Computed values

At the DFT (PBE) level, TiVCo2Si2 (Pmn21) (-0.75% biaxial strain in the (001) plane) shows a maximum first-shell bond length around vanadium of 2.810 Å and a strain component in the direction normal to (001) of 0.592 %.
According to DFT (r2SCAN), MoSi₂C₃ (#156) (under biaxial strain of +0.5% in the (0001) plane) has a DOS near EF (about ±0.4 eV) of 0.320 states/eV per atom.
According to PET-OMat-S (machine-learned potential), Hg₂Cd₅S₇ (#160) has an atomic volume of 26 A^3/atom.
According to DFT (PBE), GaLaSe₃ (#167) has a cell parameter a of 7.364 Å, a c-axis lattice parameter of 15.99 Å, a mass density of 5.911 g/cc, a mean nearest-neighbour distance of 2.680 Å and a minimum nearest-neighbour distance for Ga of 2.605 Å.
At the DFT (PBEsol) level, Au₂InSb₃ (#156) (1.5 GPa) shows an atomic volume of 29 A^3/atom.
At the revTPSS level, LiBr₂F (#123) (remark: doubtful; without LO-TO splitting) shows a highest optical phonon frequency at Γ of 287 1/cm.
At the DFT (PBE) level, wurtzite GaP (#186) shows a G_Hill of 50.54 GPa, an isotropic Young's modulus in the Voigt–Reuss–Hill (VRH) scheme of 124.0 GPa, a C11 of 149.4 GPa, a C12 of 45.87 GPa and a C13 of 29.38 GPa. Measurements on GaP (F-43m) find a shear modulus of 56.5 GPa and a Young's modulus of 142 GPa.
According to DFT (LDA), 4H-ZnS (under biaxial strain of +1.6% in the (101̄0) plane) has a harmonic average of the effective mass of holes over crystal directions of 0.415 m0, an energy relative to the unstrained structure of 4.254 meV per atom and an average of the two in-plane principal stresses (tension taken as positive) of 2.239 GPa. Measurements on unstrained ZnS (phase not stated) find a hole mass of 0.59 m_e.
According to MACE-MPA-0 (machine-learned potential), AlGaMo₄C₂ (#187) (remark: without LO-TO splitting) has a highest optical phonon frequency at Γ of 415 1/cm.
At the DFT (PBE) level, Sn₂AuPd₂Cu (#164) (10 GPa) shows an atomic volume of 16 A^3/atom.
According to rigid-ion Morse (force field), ZrAl₂SrO₆ (#123) has a G_Hill of 86.72 GPa, an isotropic Young's modulus in the Voigt–Reuss–Hill (VRH) scheme of 228.2 GPa, a C11 of 263.5 GPa, a C12 of 212.3 GPa, a C13 of 142.0 GPa and a C33 of 336.2 GPa.
According to DFT (PBEsol), Ag₈LuCsSb₄ (#12) has a DOS near EF (about ±0.4 eV) of 0.248 states/eV per atom.
At the DFT (PBEsol) level, NbBiSr₂O₆ (#25) shows a formation energy from the elements of -2.5 eV atom⁻¹.
According to DFT (LDA), GeBi₂Te₄ (#119) has a formation energy from the elements of 0.0 eV atom⁻¹. Experimentally, GeBi2Te4 (R-3m) has a formation enthalpy of -149.8 kJ/mol (powder, 298 K, EMF of concentration cells).
According to DFT (PBE), HgPdCa₂O₄ (#123) (remark: doubtful) has a DOS near EF (about ±0.2 eV) of 0.199 states/eV per atom.
At the DFT (LDA) level, CaSrPI (#25) shows an atomic volume of 39 A^3/atom.
According to DFT (LDA), Janus PtSSe (P3m1) (remark: doubtful) has a DOS near EF (about ±0.2 eV) of 0.176 states/eV per atom.
According to DFT (PBE), Pt5InP (P4/mmm) has a mass density of 16.48 g/cc, a mean nearest-neighbour distance of 2.562 Å, a cell parameter a of 3.996 Å, a c-axis lattice parameter of 7.074 Å and a mean P-site bond distance (CN = 8) of 2.456 Å. In experiments on Pt5InP (P4/mmm), a = 3.93, c = 6.95 Å (tetragonal).
At the MS2 level, AuSbS₂ (#156) (2 GPa) shows a calculated smallest valence-to-conduction band gap at the same k-point of 0.572 eV.
At the SCAN level, W2MoTaS8 (P3m1) (remark: doubtful) shows a DOS near EF (about ±0.4 eV) of 0.168 states/eV per atom.
At the vdW-DF level, Al₆Au₄Rb (#187) (cell parameters taken from RbAu₄In₆) shows a DOS near EF (about ±0.4 eV) of 0.349 states/eV per atom.
According to DFT (PBE), Al₃Cu₃Co₂ (#187) (cell parameters taken from Rh₂Cu₃Al₃) has a mean nearest-neighbour distance of 2.453 Å and a mean Co-site bond distance (CN = 11) of 2.623 Å.
According to vdW-DF, TiOS (#156) (remark: without LO-TO splitting) has a highest optical phonon frequency at Γ of 466 1/cm.
According to PET-OMat-S+D3(BJ) (machine-learned potential), GaIn₄P₅ (#8) (under biaxial strain of +1.5% in the (010) plane) has an energy relative to the unstrained structure of 4.717 meV per atom and an average of the two in-plane principal stresses (tension taken as positive) of 2.001 GPa.
According to HSE06@PBE, Ga3PAsSb (Imm2) (+0.5% biaxial strain in the (001) plane) has a calculated smallest valence-to-conduction band gap at the same k-point of 0.981 eV.
At the DFT (LDA) level, VScSe₂Te₂ (#187) shows a total magnetic moment per atom of 0.1 μB per atom.
According to rSCAN, NiHfSi₂ (#31) (remark: doubtful: it includes the strain energy of another functional's geometry) has a formation energy from the elements of -0.6 eV atom⁻¹.
According to rev-vdW-DF2, NiPbCl₄ (#12) (under biaxial strain of -3% in the (100) plane) has an atomic volume of 23 A^3/atom.
According to DFT (PBEsol), WTiCN (#156) (uniaxially strained by -1% along [0001]) has a total magnetic moment per atom of 0.1 μB per atom.
According to DFT (PBEsol), MgAu2C2 (P-3m1) has a DOS near EF (about ±0.2 eV) of 0.529 states/eV per atom.
At the DFT (r2SCAN) level, Sn₃CO₈ (#5) shows a formation energy from the elements of -1.5 eV atom⁻¹.
At the DFT (PBE) level, WLa₂O₆ (#148) (remark: without LO-TO splitting) shows a highest optical phonon frequency at Γ of 818 1/cm.